Calculated properties

- BaCaCr2O6 in P4/mmm, -3% biaxial strain in the (001) plane: GGA-PBE (remark: not the ground state; doubtful) highest spin magnetic moment among all atomic sites 2.028 Bohr magnetons
- Li$_2$NiW$_2$O$_8$ in P$\bar{1}$, triclinic: LDA+U highest spin magnetic moment among all atomic sites 1.773 Bohr magnetons [measured: ordered moment = 1.8 μB (triclinic, for Ni, 1.5 K, neutron powder diffraction)]
- CeNO4 in Cmcm, -1.5% uniaxial strain along [100]: GGA-PBE highest spin magnetic moment among all atomic sites 0.537 Bohr magnetons, strain energy 0.900 meV per atom, uniaxial stress σ (positive in tension) -0.956 GPa
- Ag$_2$FeO$_2$F in C2/m, monoclinic: PBE+U highest spin magnetic moment among all atomic sites 4.260 Bohr magnetons
- MnSe in P6$_3$/mmc, hexagonal: SCAN (remark: not the ground state; doubtful: it relaxed to a cell whose proportions differ from the given one's by over 8%) highest spin magnetic moment among all atomic sites 4.495 Bohr magnetons
- TaMn2 in P63/mmc: revTPSS (remark: doubtful) highest spin magnetic moment among all atomic sites 0.871 Bohr magnetons
- La$_2$MnFeO$_6$ in Fm$\bar{3}$m, cubic: GGA-PBEsol highest spin magnetic moment among all atomic sites 3.398 Bohr magnetons
- RbZrFeAs2 in I-4m2, spins alternating (110) planes: LDA highest spin magnetic moment among all atomic sites 2.314 Bohr magnetons
- Gd2NiAl3 in P63/mmc: PBE+U highest spin magnetic moment among all atomic sites 7.040 Bohr magnetons
- Co2NiPO7 in Cm: PBE+U highest spin magnetic moment among all atomic sites 3.000 Bohr magnetons
- hexagonal Gd$_2$O$_3$: GGA-PBE highest spin magnetic moment among all atomic sites 6.899 Bohr magnetons
- YCrO3 in Pnma, +3.6% shear strain between [100] and [001]: GGA-PBEsol (remark: not the ground state) highest spin magnetic moment among all atomic sites 2.309 Bohr magnetons, strain energy 5.164 meV per atom, shearing stress 4.264 GPa [measured: unstrained YCrO3 (orthorhombic perovskite, Pnma): ordered moment = 3 μB (for Cr, neutron diffraction)]
- CdCl2-type NiCl2 in R-3m, at 1.5 GPa: PBE+D3(BJ) highest spin magnetic moment among all atomic sites 1.437 Bohr magnetons [measured: NiCl2 (R-3m) at ambient pressure: ordered moment = 2.11 μB (for Ni)]
- Ca$_2$Eu$_2$In$_3$Ge$_4$ in C2/m, monoclinic: PBE+U highest spin magnetic moment among all atomic sites 6.740 Bohr magnetons
- FeIn$_2$S$_4$ in Fd$\bar{3}$m, cubic, ferromagnetic (001) planes stacked antiferromagnetically: HSE03 highest spin magnetic moment among all atomic sites 3.345 Bohr magnetons
- cubic double perovskite Sr$_2$NiWO$_6$: HSEsol highest spin magnetic moment among all atomic sites 1.724 Bohr magnetons [measured: Sr2NiWO6 (tetragonal B-site ordered double perovskite, I4/m): ordered moment = 1.9 μB (for Ni, 1.5 K, neutron powder diffraction)]